{"compound": "Mo3TiCs2O12", "space_group": "No. 150", "method": "DFT (r2SCAN)", "calculated density [g/cm³]": 3.42, "energy relative to competing phases [meV/atom]": 33, "cohesive energy of the solid [eV/atom]": 5.54}
{"compound": "PtGe2", "space_group": "Pnnm", "experiment": "volume = 17.39 Å³/atom (diffraction)", "method": "DFT (r2SCAN)", "volume per atom [Å3/atom]": 17.7}
{"compound": "Os3ReBaSi4", "space_group": "No. 8", "method": "BEEF-vdW", "net magnetic moment μ [μB/atom]": 0.00}
{"compound": "Si6BAs", "space_group": "R3m", "method": "DFT (r2SCAN)", "calculated energy band gap [eV]": 0.25}
{"compound": "SnKRbSi3As6", "space_group": "No. 15", "system": "temperature: 300", "method": "DFT (r2SCAN)", "maximum directional lattice thermal conductivity at 300 K from the Boltzmann transport equation with r2SCAN [W/(m·K)]": 0.85, "lattice contribution to the thermal conductivity at 300 K (directional average, single isotope per element, r2SCAN + BTE) [W/(m·K)]": 0.64, "four-phonon scattering fraction for heat-carrying modes at 300 K from the Boltzmann transport equation with r2SCAN [%]": 23.7, "phonon MFP at 50% of cumulative κ_L at 300 K from the Boltzmann transport equation with r2SCAN [nm]": 3.4, "lattice thermal conductivity along the a axis at 300 K from the Boltzmann transport equation with r2SCAN [W/(m·K)]": 0.85, "component of the lattice thermal conductivity tensor along b at 300 K (DFT-r2SCAN, BTE) [W/(m·K)]": 0.79}
{"compound": "schafarzikite-type zinc antimonite", "system": "(100) face", "method": "DFT (r2SCAN)", "surface energy per unit area [J/m2]": 0.37}
{"compound": "SnAl4Ga2LiAs7", "space_group": "No. 160", "method": "DFT (r2SCAN)", "K_0 [GPa]": 60}
{"compound": "Ir2Si3", "space_group": "No. 194", "system": "(0001) face", "method": "DFT (r2SCAN)", "surface energy per unit area [J/m2]": 1.45}